Simulation summary

InGaAl₂O₆ (indium gallium aluminum oxide) [Cm, no. 8] by HSE06@PBE => calculated smallest direct gap 4.488 eV
rock-salt ZrN by MS2 => density of states within about 0.2 eV of the Fermi level 0.325 states/eV per atom, mean Fermi velocity 10.39 10⁵ m/s
trigonal Ni$_2$SSe [P3m1] by revTPSS => calculated band gap 0.00 eV
MoSSe, 2D sheet by HSE03 (remark: doubtful) => work function 4.43 eV
tetragonal SnO$_2$ [P4$_2$/nmc], in the ZrO$_2$ lattice by r2SCAN+SOC (remark: without LO-TO splitting) => highest zone-center phonon 706 cm-1 [experiment: unstrained SnO2 (rutile, P42/mnm): highest zone-centre phonon 782 cm⁻¹ (single crystal, B2g, Raman active)]
hexagonal CsTiBr$_3$ [P6$_3$/mmc], +2% strain applied along the [1-100] axis by GGA-PBE => mean transverse strain -0.447 %
InGaAlAs3 [P63mc] by HSE => calculated band gap 0.97 eV
hexagonal TiMoS$_4$ [P-6m2], +0.75% strain applied along the [1-100] axis by LAK (remark: doubtful: the average over energy may be far from the value at the Fermi level itself, and can even change the other way) => density of states within about 0.2 eV of the Fermi level 0.141 states/eV per atom
hexagonal ZnS [P6$_3$mc], biaxial ε$_∥$ = +1.6%, (11-20) plane by GGA-PBEsol => volume 19.6 Å³/atom [experiment: unstrained ZnS (16-layer polytype, P63mc): volume 19.78 Å³/atom (diffraction)]
tetragonal W$_3$MoO$_{12}$ [P4mm], biaxial ε$_∥$ = +1.6%, (001) plane by GGA-PBE => lattice constant a 5.434 Å, lattice constant c 7.921 Å, density 5.959 g/cm³, mean distance to the nearest neighbour 1.848 Å, shortest distance from W to its first shell of neighbours 1.759 Å, longest distance from W to its first shell of neighbours 1.938 Å
hexagonal VMoTe$_4$ [P-6m2], in the WMoTe$_4$ lattice by rev-vdW-DF2 => magnetic moment 0.15 μB/atom
tetragonal SrAgSeCl [P4/nmm] by PET-MAD-S 1.6 (machine-learned potential) => shear modulus (Hill average) 19.04 GPa, Young's modulus (Hill average) 49.61 GPa, elastic constant C11 77.27 GPa, elastic constant C12 26.55 GPa, elastic constant C13 29.67 GPa, elastic constant C33 54.45 GPa
tetragonal Pb$_2$ZrNbO$_6$ [P4/mmm], biaxial ε$_∥$ = +2%, (001) plane by r²SCAN (remark: doubtful) => energy relative to the unstrained cell 11.49 meV/atom
orthorhombic CrWB$_2$ [Amm2], biaxial ε$_∥$ = -1.2%, (100) plane by DFT-LDA => density of states within about 0.2 eV of the Fermi level 0.539 states/eV per atom, mean Fermi velocity 4.347 10⁵ m/s, energy relative to the unstrained cell 5.922 meV/atom, mean in-plane stress, positive in tension -8.767 GPa
cubic TiLi$_3$ [Pm-3m] by GGA-PBEsol => lowest optical phonon at the zone centre (negative if imaginary) 164.0 cm⁻¹
cubic Cs$_2$KAlI$_6$ [Fm-3m] by CHGNet 0.3.0 (machine-learned potential) => volume 47.0 Å³/atom